Computed values

With WC, we obtain for Ti$_{3}$VSi$_{4}$ [#47] (biaxial ε$_{∥}$ = +3%, (010) plane) (remark: doubtful: the average over energy may be far from the value at the Fermi level itself, and can even change the other way) a density of states within about 0.2 eV of the Fermi level of 0.721 states/eV per atom.

With PBE, we obtain for Mg$_{6}$Zn$_{2}$GaN [#123] (remark: doubtful) a density of states within about 0.2 eV of the Fermi level of 0.442 states/eV per atom.

Calculations on CoVSe$_{4}$ [#65] with TPSS yield a density of states within about 0.2 eV of the Fermi level of 0.712 states/eV per atom.

Calculations on Pt2Au2CdGe [P-6m2] (at 3 GPa) with PBE yield a density of states within about 0.2 eV of the Fermi level of 0.392 states/eV per atom.

Calculations on Li$_{2}$Ag$_{3}$ [#139] with r2SCAN (remark: doubtful: the k-mesh, or the interpolation on it, may be too coarse) yield a density of states within about 0.2 eV of the Fermi level of 0.268 states/eV per atom.

Calculations on MnCoNi$_{6}$ [#123] (+4.5% (001) biaxial strain, out-of-plane dimension fixed) with PBE yield a density of states within about 0.2 eV of the Fermi level of 1.218 states/eV per atom, a spin polarisation near the Fermi level of -69.09 %, a largest spin moment on one atom of 3.510 μB, an energy relative to the unstrained cell of 51.27 meV/atom and a mean in-plane stress, positive in tension of 14.55 GPa.

With PBE, we obtain for fcc palladium a density of states within about 0.2 eV of the Fermi level of 2.249 states/eV per atom, a mean Fermi velocity of 2.744 10⁵ m/s, a shear modulus (Hill average) of 43.29 GPa, a Young's modulus (Hill average) of 119.6 GPa, an elastic constant C11 of 200.7 GPa and an elastic constant C12 of 152.1 GPa. Experiment gives it a shear modulus of 50 GPa, a Young's modulus of 112 GPa (in tension), a C11 of 227.1 GPa (cubic, single crystal) and a C12 of 176.04 GPa (fcc, single crystal, 300 K, adiabatic).

With r2SCAN, we obtain for CoNiCu$_{2}$ [#156] (biaxial ε$_{∥}$ = -2.4%, (0001) plane) a density of states within about 0.2 eV of the Fermi level of 0.522 states/eV per atom, a spin polarisation near the Fermi level of -40.27 % and a largest spin moment on one atom of 1.825 μB.

With PBE, we obtain for In3Ga2N4As [Imm2] a density of states within about 0.2 eV of the Fermi level of 0.083 states/eV per atom.

With SCAN, we obtain for Ti$_{3}$VWC$_{5}$ [#160] a density of states within about 0.2 eV of the Fermi level of 0.306 states/eV per atom.

With BLYP, we obtain for Pd$_{3}$Fe [#221] (fixed Ni$_{3}$Fe cell) a density of states within about 0.2 eV of the Fermi level of 0.917 states/eV per atom, a mean Fermi velocity of 2.972 10⁵ m/s, a spin polarisation near the Fermi level of -53.18 % and a largest spin moment on one atom of 2.978 μB. In the lab, unstrained Pd3Fe (ordered AuCu3 type, Pm-3m) shows an ordered moment of 2.73 μB (for Fe).

With LDA+SOC, we obtain for a sheet of WReS2Se2 a density of states within about 0.2 eV of the Fermi level of 0.482 states/eV per atom.

Calculations on WRuSi$_{4}$ [#12] with BLYP yield a density of states within about 0.2 eV of the Fermi level of 0.380 states/eV per atom.

Calculations on CaSn [#63] with revTPSS yield a density of states within about 0.2 eV of the Fermi level of 0.491 states/eV per atom.

With PBEsol, we obtain for NbCrB$_{7}$C [#6] (fixed VCrB$_{7}$C cell) a density of states within about 0.2 eV of the Fermi level of 0.107 states/eV per atom.

Calculations on RuTaO$_{4}$ [#65] with LDA yield a density of states within about 0.2 eV of the Fermi level of 0.635 states/eV per atom.

With optB88-vdW, we obtain for SnGe [Imm2] a density of states within about 0.2 eV of the Fermi level of 0.112 states/eV per atom.

Calculations on NdGeSi [#74] (-4.5% (001) biaxial strain, out-of-plane dimension fixed) with PBE (remark: doubtful) yield a density of states within about 0.2 eV of the Fermi level of 1.312 states/eV per atom, a spin polarisation near the Fermi level of 67.72 % and an energy relative to the unstrained cell of 40.18 meV/atom.

With WC, we obtain for MnNiCoPd [#99] a density of states within about 0.2 eV of the Fermi level of 0.950 states/eV per atom, a mean Fermi velocity of 2.600 10⁵ m/s, a spin polarisation near the Fermi level of -64.28 % and a largest spin moment on one atom of 3.415 μB.

With LDA (VWN), we obtain for SnPtTe$_{4}$ [#10] (biaxial ε$_{∥}$ = -3%, (010) plane) (remark: doubtful) a density of states within about 0.2 eV of the Fermi level of 0.413 states/eV per atom.

Calculations on Mo$_{3}$Ru$_{3}$Co [#160] (biaxial ε$_{∥}$ = +1.5%, (0001) plane) with PBEsol yield a density of states within about 0.2 eV of the Fermi level of 1.175 states/eV per atom, a spin polarisation near the Fermi level of -13.06 %, a largest spin moment on one atom of 0.876 μB, an energy relative to the unstrained cell of 10.56 meV/atom and a mean in-plane stress, positive in tension of 7.691 GPa.

With PBE+D3, we obtain for Ca$_{2}$As [#225] a density of states within about 0.2 eV of the Fermi level of 0.422 states/eV per atom and a mean Fermi velocity of 5.264 10⁵ m/s.

Calculations on AsBNP [P3m1] with PBEsol yield a density of states within about 0.2 eV of the Fermi level of 0.410 states/eV per atom and a mean Fermi velocity of 3.918 10⁵ m/s.

With PBEsol, we obtain for titanium monotelluride [#225] (remark: not the ground state) a density of states within about 0.2 eV of the Fermi level of 1.547 states/eV per atom, a spin polarisation near the Fermi level of 26.66 % and a largest spin moment on one atom of 0.469 μB.